First-principles data

Formula  Space group  Case  Theory  Remark  Result  observed
hexagonal SrHOCl  P6₃mc  (112̄0) biaxial strain, ε = +2.25%  DFT (PBEsol)  -  computed direct gap Eg,dir 4.860 eV  -
orthorhombic VFeAu₄  Cmmm  -  DFT (PBEsol)  doubtful  ρ_calc 15.89 g/cm³; nearest-neighbor distance averaged over all atoms 2.714 Å; a-axis length 3.971 Å; unit cell dimension b 11.91 Å; c-axis length 3.951 Å; average Au-site bond length (12 nearest neighbors) 2.835 Å  -
triclinic MgCdCoAs₂O₈  P1  +1.6% biaxial strain in (001), no Poisson relaxation  r2SCAN meta-GGA  -  computed band gap Eg 1.46 eV  -
orthorhombic GeS₂  Ibam  -  PET-OMat-S (machine-learned potential)  doubtful: it relaxed to a cell whose proportions differ from the given one's by over 8%  atomic volume 34.6 Å³ per atom  GeS2 (I-42d): volume 22.88 Å³/atom (diffraction)